Calculated properties

## Ti4Ir [#87]
HSE06 hybrid DFT results
wavenumber of the lowest-lying optical phonon at the Brillouin zone centre (negative if imaginary): 137.0 1/cm

## LiYTe2 [#164]
MACE-MPA-0 (machine-learned potential) results
C44: 7.62 GPa
Poisson's ratio (Voigt–Reuss–Hill average): 0.267
longitudinal sound speed in the polycrystalline material: 2.948 km s⁻¹
transverse sound velocity vt of the polycrystalline aggregate: 1.662 km s⁻¹
Debye temperature ΘD from the average sound velocity: 179.4 K

## AgNaCdSiS4 [#82]
mBJ results
CBM effective mass: 0.35 m_e

## Ga3PAsSb [#44]
MS0 results
CBM effective mass: 0.05 m_e

## AgCuAl2Te4 [#82], (100) plane strained biaxially by +3%
GW (G0W0@HSE06) results
calculated VBM–CBM gap: 2.08 eV

## SnTiS2Se2 [P3m1], at 2 GPa
HSE06 hybrid DFT results
calculated VBM–CBM gap: 0.69 eV

## MgPb3SnS5 [#160]
PBE0-1/3 results
calculated VBM–CBM gap: 1.41 eV

## PtPdAgSb [#216]
HSE06 hybrid DFT results
C44: 38.14 GPa
Poisson's ratio (Voigt–Reuss–Hill average): 0.446

## ScZnAlO4 [#160], +2.4% [0001] uniaxial strain
HSE06 hybrid DFT results
calculated VBM–CBM gap: 4.91 eV

## corundum-type indium sulfide, (10-10) plane strained biaxially by +1%
DFT (PBEsol) results
remark: without LO-TO splitting
highest optical phonon frequency at Γ: 328 1/cm
experiment: unstrained In2S3 (tetragonal defect spinel, I41/amd): highest zone-centre phonon 367 cm⁻¹ (Raman scattering)

## IrAgCu2 [#123]
HISS results
C44: 75.04 GPa

## KLaO2 [#194]
SevenNet-l3i5 (machine-learned potential) results
wavenumber of the lowest-lying optical phonon at the Brillouin zone centre (negative if imaginary): 35.06 1/cm

## Co3NCl2I [#6]
HSE06 hybrid DFT results
calculated VBM–CBM gap: 0.00 eV

## Ru2CuAl3 [#65]
DFT (PBEsol) results
wavenumber of the lowest-lying optical phonon at the Brillouin zone centre (negative if imaginary): 132.7 1/cm

## Ni2CuAl [#123]
DFT-LDA results
bulk modulus B0: 206 GPa

## SrAgO2 [#123], ε = +1.6% along [001], all other strain components zero
HISS results
wavenumber of the lowest-lying optical phonon at the Brillouin zone centre (negative if imaginary): 104.7 1/cm

## MgAl2Se4 [#121]
HSE06 hybrid DFT results
calculated Eg^dir: 3.166 eV

## silver aluminum selenide [#115]
PET-OMAD-S (machine-learned potential) results
structural energy difference relative to the I-42d form: 29.87 meV atom⁻¹

## Ag2SiS3 [Cc]
BEEF-vdW results
calculated Eg^dir: 1.498 eV

## Co2Al2Si [#164]
r2SCAN meta-GGA results
ρph(300 K) in the ab plane: 10.47 uOhm cm
c-axis electron-phonon resistivity at 300 K: 16.27 uOhm cm
electron-phonon coupling strength λ: 0.243
mean free path of electrons at 300 K: 9.306 nm

## L12 Mn3Ge [#221], ε = +2.4% along [001], all other strain components zero
HSE06 hybrid DFT results
calculated VBM–CBM gap: 0.00 eV
experiment: unstrained Mn3Ge (phase not stated): band gap 0 eV (a metal, no gap)

## Fe [Fm-3m], at 5 GPa
r2SCAN meta-GGA results
remark: doubtful
electronic density of states near the Fermi level (within about 0.2 eV): 1.558 states/eV per atom
average vF: 3.859 10⁵ m/s
GH: 194.0 GPa
E_VRH: 488.5 GPa
C11: 485.2 GPa
C12: 264.3 GPa
experiment: Fe (Im-3m) at ambient pressure: shear modulus 81.6 GPa (293 K, soft); Fe (α, bcc, Im-3m) at ambient pressure: Young's modulus 207 GPa (298 K)

## Ba2CoIn [#160]
HSE06 hybrid DFT results
heat of formation: 0.24 eV atom⁻¹

## LiAgPtSn [#216]
DFT-LDA results
wavenumber of the lowest-lying optical phonon at the Brillouin zone centre (negative if imaginary): 129.0 1/cm

## ordered In0.5Al0.5BN2 [#6], using the GaAlB2N4 cell parameters
evGW@r2SCAN results
calculated VBM–CBM gap: 4.54 eV

## NbWAl [#42]
DFT (PBEsol) results
wavenumber of the lowest-lying optical phonon at the Brillouin zone centre (negative if imaginary): 92.31 1/cm
electron-phonon coupling strength λ: 0.366
mean free path of electrons at 300 K: 5.553 nm

## In4N2PBi [P3m1]
r2SCAN meta-GGA results
heat of formation: 0.08 eV atom⁻¹

## HfZrMo4 [F-43m]
DFT (PBEsol) results
average volume per atom: 17.7 Å^3/atom

## rock-salt BaO [Fm-3m], -0.5% biaxial strain in the (110) plane
r2SCAN meta-GGA results
average volume per atom: 21.2 Å^3/atom

## ScNiCuZn [#216]
DFT (PBEsol) results
heat of formation: -0.33 eV atom⁻¹

## Pb3SnS4 [#12], (001) plane strained biaxially by +1.5%
DFT (PBEsol) results
average volume per atom: 25.6 Å^3/atom

## ordered Cd0.75Hg0.25SbP [#160]
r2SCAN meta-GGA results
average volume per atom: 23.7 Å^3/atom